DFT results

## Ti2Mo5 [C2/m]
r2SCAN+SOC results
DOS within ~0.2 eV of EF: 0.730 states/eV per atom

## YFeI [P-3m1]
rev-vdW-DF2 results
DOS within ~0.2 eV of EF: 0.546 states/eV per atom
spin polarisation of the electronic states near the Fermi level: 20.55 %
largest atomic spin magnetic moment: 1.245 μ_B

## LuSbO₄ [No. 141]
hybrid DFT (HSE06) results
calculated electronic band gap: 4.15 eV

## PdCuPTe2 [Cmc21]
DFT (LDA) results
DOS within ~0.2 eV of EF: 0.371 states/eV per atom

## Co₉AgCu₂ [No. 2], -0.5% biaxial strain in the (001) plane
DFT-PBEsol results
unit cell dimension a: 4.318 Å
lattice parameter b: 6.608 Å
cell parameter along the c axis: 9.728 Å
mass density: 9.576 g cm⁻³
mean nearest-neighbor separation: 2.428 Å
shortest Ag–neighbor distance in the first coordination shell: 2.530 Å

## ordered Cd₀.₅Zn₀.₅Se [No. 156]
DFT (r2SCAN) results
me*: 0.11 mₑ

## C₁₂H₄N₄S₃ [No. 33], at 4.5 GPa
rVV10 results
remark: without LO-TO splitting
highest optical phonon frequency at Γ: 3169 cm⁻¹

## WSi₂ [No. 62], +1.6% biaxial strain in the (001) plane
DFT (LDA) results
V/N: 14.2 Å^3/atom
measured: unstrained WSi2 (I4/mmm): volume 13.48 Å³/atom (diffraction)

## CaZn [No. 221]
DFT (r2SCAN) results
unit cell dimension a: 3.653 Å
mass density: 3.594 g cm⁻³
mean nearest-neighbor separation: 3.163 Å
measured: CaZn (CrB type, Cmcm): density 3.23 g/cm³ (X-ray density, X-ray diffraction)

## Pd₇AuIn₄ [No. 187]
PET-OMat-S (machine-learned potential) results
lowest zone-centre optic mode frequency (negative when imaginary): -33.18 cm⁻¹

## CsRb2ReO4 [I-4]
PET-OMAD-S (machine-learned potential) results
V/N: 21.5 Å^3/atom

## GaN₄ [No. 12]
DFT-PBEsol results
remark: without LO-TO splitting
highest optical phonon frequency at Γ: 1347 cm⁻¹

## VCo5Ga6 [Immm], +3% biaxial strain in the (010) plane, other dimensions held
DFT (r2SCAN) results
magnetization M: 0.41 μB/atom

## Ir₅Ni₇ [No. 156]
DFT-PBEsol results
mass density: 15.52 g cm⁻³
mean nearest-neighbor separation: 2.507 Å
unit cell dimension a: 2.639 Å
cell parameter along the c axis: 24.33 Å
mean distance between the nickel site and the 12 closest atoms: 2.572 Å

## Ca3Sc3Sn2TaO14 [P321], at 6 GPa
DFT (r2SCAN) results
V/N: 13.4 Å^3/atom

## TiMnAs [No. 189], spins up-up-down
DFT-PBEsol results
V/N: 13.5 Å^3/atom

## TaMn₂Ga [No. 123]
rMS-RPBEl results
heat of formation: -0.20 eV atom⁻¹

## Ge₂Zn₂SeTe₃ [No. 156]
rev-vdW-DF2 results
heat of formation: -0.10 eV atom⁻¹

## ordered Hf₀.₅Zr₀.₅N [No. 12], -0.5% biaxial strain in the (001) plane
DFT-PBEsol results
DOS within ~0.4 eV of EF: 0.309 states/eV per atom
ΔE vs. the undeformed cell: 0.990 meV/atom
average in-plane stress (tensile positive): -2.564 GPa

## WNi4Al3 [I4/mmm]
DFT (r2SCAN) results
DOS within ~0.2 eV of EF: 0.499 states/eV per atom

## Sc₆MgZnN₂ [No. 155]
DFT-PBEsol results
heat of formation: -0.96 eV atom⁻¹

## Mn₃Fe₂Co₂ [No. 160], +1% biaxial strain in the (0001) plane, other dimensions held
DFT-PBEsol results
calculated electronic band gap: 0.00 eV

## TaCu₃ [No. 225]
hybrid DFT (HSE06) results
lowest zone-centre optic mode frequency (negative when imaginary): 154.2 cm⁻¹

## CmPt₂ [No. 227], at 12 GPa
DFT (r2SCAN) results
V/N: 18.0 Å^3/atom